Computed values

According to HSE12s, Mg2Zn3Te5 (I-4m2) has a calculated smallest direct gap of 2.538 eV.
At the r²SCAN level, BeCuP (F-43m) shows a direction-averaged hole mass mh (harmonic mean) of 0.266 m_e.
According to rSCAN, hcp Al (P63/mmc) has an average volume per atom of 16.0 Å³ per atom. In experiments on Al (Fm-3m), the volume is 16.60 Å³/atom (diffraction).
At the HSE level, Eu2Mg2SiGe (Pmc2_1) shows an electronic density of states near the Fermi level (within about 0.4 eV) of 0.091 states/eV per atom, a spin polarization near the Fermi level of 68.82 % and a largest atomic spin magnetic moment of 6.978 μB.
At the rev-vdW-DF2 level, SrRuGa3 (I4mm) shows an electronic density of states near the Fermi level (within about 0.2 eV) of 0.561 states/eV per atom.
At the r²SCAN level, NiPdSn (I4/mmm) shows a min. optical phonon freq. at Γ (imag. as negative) of 76.42 cm^-1.
At the r²SCAN level, LiMgH3 (R3c) shows an ε(0) of 10.1.
According to MACE-MPA-0 (machine-learned potential), Mn2FeNi9 (P-3m1) has a min. optical phonon freq. at Γ (imag. as negative) of 126.3 cm^-1.